Calculated properties

According to r²SCAN, RbCs<sub>2</sub>TeF [No. 123] has an average volume per atom of 38.1 Å3/atom.
According to SevenNet-0 (machine-learned potential), BaCd<sub>2</sub> [No. 227] has an average volume per atom of 32.0 Å3/atom.
At the r²SCAN+D3(BJ) level, Zr<sub>2</sub>PSe<sub>2</sub> [No. 12] shows an average volume per atom of 22.2 Å3/atom.
According to HSE, Hf<sub>2</sub>NiGa<sub>3</sub> [No. 166] has an average volume per atom of 15.9 Å3/atom.
At the r²SCAN+SOC level, Ti<sub>2</sub>Ge [No. 129] shows an average volume per atom of 16.2 Å3/atom.
At the HSE level, SnCd<sub>2</sub>Zn<sub>3</sub>Te<sub>6</sub> [No. 156] shows an average volume per atom of 33.5 Å3/atom.
At the GGA-PBEsol level, SbP<sub>3</sub> [No. 146] shows an average volume per atom of 21.6 Å3/atom.
At the PET-OMat-S (machine-learned potential) level, MoCr<sub>8</sub> [No. 139] shows an average volume per atom of 12.1 Å3/atom.
At the LDA level, HfPtS2Se2 [P-3m1] shows an average volume per atom of 20.9 Å3/atom.
According to MACE-MPA-0 (machine-learned potential), GaO [No. 44] (+0.5% axial strain in the [010] direction) has an average volume per atom of 15.9 Å3/atom.
At the rMS-RPBEl level, TaVCSi [No. 164] shows an average volume per atom of 12.5 Å3/atom.
At the LDA level, Na<sub>2</sub>HgBr<sub>2</sub>Cl<sub>2</sub> [No. 65] shows an average volume per atom of 24.9 Å3/atom.
At the PET-MAD-S 1.6 (machine-learned potential) level, SrAg<sub>2</sub>SiS<sub>3</sub>Se [No. 1] shows an average volume per atom of 22.7 Å3/atom.
According to PET-OMAD-S+D3(BJ) (machine-learned potential), Bi<sub>2</sub>SeTe<sub>2</sub> [No. 12] has an average volume per atom of 29.8 Å3/atom.
According to r²SCAN+D3(BJ)-ATM, WTi3C4 [P-6m2] has an average volume per atom of 10.6 Å3/atom.
According to GGA-PBEsol, Ca<sub>3</sub>Zn<sub>3</sub>Bi<sub>2</sub>SbH<sub>3</sub> [No. 146] has an average volume per atom of 19.6 Å3/atom.
According to GGA-PBEsol, Sr<sub>2</sub>Mg<sub>2</sub>SiGe [No. 99] (-1.5% axial strain in the [110] direction) has an average volume per atom of 25.1 Å3/atom.
According to HSE, SrPtGaSn<sub>2</sub> [No. 42] has an average volume per atom of 24.2 Å3/atom.
According to PET-MAD-S 1.6 (machine-learned potential), In<sub>2</sub>Al<sub>5</sub>As<sub>4</sub>Bi<sub>3</sub> [No. 160] has an average volume per atom of 28.2 Å3/atom.
At the PET-OMat-S (machine-learned potential) level, Pb<sub>4</sub>HgS<sub>3</sub>Se<sub>2</sub> [No. 107] shows an average volume per atom of 27.3 Å3/atom.
At the MS-PBEl level, rutile-type ZrO<sub>2</sub> shows an average volume per atom of 13.0 Å3/atom. Measurements on ZrO2 (P21/c) find a volume of 11.88 Å³/atom (diffraction).
At the vdW-DF2 level, LiAlS<sub>2</sub> [No. 166] shows an average volume per atom of 20.6 Å3/atom.
At the PET-OMat-S (machine-learned potential) level, Ti6Mn3TlIn2 [Cmmm] shows an average volume per atom of 16.4 Å3/atom.
At the GGA-PBEsol level, Zn<sub>4</sub>VPN<sub>6</sub> [No. 8] shows an average volume per atom of 10.9 Å3/atom.
According to HSE06+D3(BJ), AgAuS [No. 11] (under biaxial strain of -1% in the (100) plane) has an average volume per atom of 21.2 Å3/atom.
At the GGA-PBEsol level, BaAgBi [No. 187] shows an average volume per atom of 32.4 Å3/atom. In the lab, BaAgBi (P63/mmc) shows a volume of 32.17 Å³/atom (293 K, diffraction).
According to HSE, Cs<sub>2</sub>Li<sub>2</sub>ThO<sub>4</sub> [No. 12] has an average volume per atom of 17.6 Å3/atom.
At the PET-MAD-S 1.6 (machine-learned potential) level, Pb2CdSnTe4 [R3m] shows an average volume per atom of 32.7 Å3/atom.
According to LDA, Cs<sub>2</sub>MgZnAg<sub>2</sub>Se<sub>4</sub> [No. 21] has an average volume per atom of 27.4 Å3/atom.
At the PET-OMat-S (machine-learned potential) level, BeZn<sub>4</sub>SSe<sub>4</sub> [No. 160] shows an average volume per atom of 21.7 Å3/atom.
According to HSE12, WPt2 [Immm] (+3% biaxial strain in the (001) plane) has an average volume per atom of 15.6 Å3/atom.
According to MS-B86bl, MgTiZr<sub>2</sub>C [No. 123] has an average volume per atom of 18.1 Å3/atom.